Calculations on CdMg3Te4 in Pmm2 with HSE06 yield an average volume per atom of 34.1 Å^3/atom.

With PET-OMAD-S (machine-learned potential), we obtain for BiAgSBr2 in Cmcm an average volume per atom of 25.2 Å^3/atom.

Calculations on the zinc aluminum gallium oxide ZnAlGaO4 in Imma with WC yield an average volume per atom of 10.0 Å^3/atom.

With r2SCAN, we obtain for the beryllium mercury zinc sulfide BeHgZn2S4 in R3m an average volume per atom of 19.7 Å^3/atom.

With SCAN, we obtain for the titanium tin telluride Ti6SnTe2 in P-62m an average volume per atom of 18.7 Å^3/atom.

With HSE12s, we obtain for TiHfMoC3 in Imm2 an average volume per atom of 10.7 Å^3/atom.

With r²SCAN+D3(BJ)+SOC, we obtain for the barium strontium oxide Ba2SrO3 in Cmcm (P = 3 GPa) an average volume per atom of 18.4 Å^3/atom.

Calculations on ZnScAsO in R-3m with MACE-MPA-0 (machine-learned potential) yield an average volume per atom of 16.0 Å^3/atom.

Calculations on B2 ZnLa with PBEsol+SOC yield an average volume per atom of 25.1 Å^3/atom. As measured, ZnLa (Pm-3m) has a volume of 26.37 Å³/atom (diffraction).

Calculations on the copper mercury gallium telluride CuHg2GaTe4 in I-42m with PBEsol yield an average volume per atom of 30.4 Å^3/atom.

With SevenNet-0 (machine-learned potential), we obtain for Mg5InZn in P4/mmm an average volume per atom of 22.9 Å^3/atom.

Calculations on the lithium strontium antimonide Li4SrSb2 in R-3m with LDA yield an average volume per atom of 21.6 Å^3/atom.

With HSE06, we obtain for ZnCoSr2O2Se2 in P3m1 (remark: not the ground state) an average volume per atom of 20.7 Å^3/atom.

With PBEsol, we obtain for the zirconium aluminum carbide Zr2AlC in R3m an average volume per atom of 17.0 Å^3/atom.

With r2SCAN, we obtain for intermetallic Sc3Ni in Immm an average volume per atom of 20.0 Å^3/atom.

With r²SCAN+rVV10, we obtain for Pb2GeSiS8 in C2/m an average volume per atom of 21.7 Å^3/atom.